Simulation summary

TaTiSi₂ in #65 / RPBE (remark: doubtful: it includes the strain energy of another functional's geometry) / ΔHf: -0.31 eV per atom
LiLu₄AlSe₈ in #216 / PET-MAD-S 1.6 (machine-learned potential) / ΔHf: -1.83 eV per atom
SnSi9 in R3m / r2SCAN meta-GGA / ΔHf: 0.07 eV per atom
Gd₂MnAlO₆ in #148 / DFT (PBE) / ΔHf: -2.88 eV per atom
AuCu2I3 in P3m1 / DFT-LDA / ΔHf: -0.28 eV per atom
AgAuRe₂O₈ in #82 / DFT (PBE) (remark: doubtful: it includes the strain energy of another functional's geometry) / ΔHf: -1.17 eV per atom
MgZn2S3 in P3m1 / r2SCAN meta-GGA / ΔHf: -1.21 eV per atom
BaTiAu4Al4 in P4mm / PET-OMat-S (machine-learned potential) / ΔHf: -0.42 eV per atom
CeLi₂P₂ in #129 / MACE-MPA-0 (machine-learned potential) / ΔHf: -0.89 eV per atom
PbGeSiO₆ in #3 / LAK (remark: doubtful: it includes the strain energy of another functional's geometry) / ΔHf: -1.75 eV per atom
Zintl phase NaIn / DFT (PBE) / ΔHf: -0.16 eV per atom
CdMn₂ZnSe₄ in #6 / DFT (PBE) (remark: not the ground state) / ΔHf: -0.52 eV per atom
SnHf₂SiO₈ in #71 / MACE-MPA-0 (machine-learned potential) / ΔHf: -2.91 eV per atom
Ti5C2N3 in C2/m / LAK (remark: doubtful: it includes the strain energy of another functional's geometry) / ΔHf: -1.51 eV per atom
Ni₂NBr in #115 / DFT-LDA / ΔHf: -0.01 eV per atom
Cd4SSeTe2 in Pm / PET-OMat-S (machine-learned potential) (remark: doubtful: it includes the strain energy of another functional's geometry) / ΔHf: -0.36 eV per atom
GaAlAs₂ in #156, P3m1-ordered, unlike-pair fraction 17% / SevenNet-l3i5 (machine-learned potential) / ΔHf: -0.42 eV per atom
ilmenite NaNbO₃ / DFT (PBEsol) / ΔHf: -2.58 eV per atom; vs expt.: NaNbO3 (orthorhombic perovskite, Pbcm): formation enthalpy = -1299 kJ/mol (powder, 298 K, oxide melt solution calorimetry with thermochemical cycle)
LiLaBr4 in R-3m / vdW-DF-C09 / ΔHf: -1.93 eV per atom
Sr₄Mn₉O₁₇ in #5 / PBE+U / ΔHf: -2.31 eV per atom
Ta₄CN₂ in #139 / PET-MAD-S 1.6 (machine-learned potential) / ΔHf: -0.92 eV per atom
YBi₂ in #64 / DFT (PBEsol) / ΔHf: -0.62 eV per atom
Na₂Y₂Mn₃O₁₀ in #139 / PBE+U / ΔHf: -2.42 eV per atom
Mn₅O₈ in #12 / r2SCAN meta-GGA (remark: doubtful: it includes the strain energy of another functional's geometry) / ΔHf: -2.06 eV per atom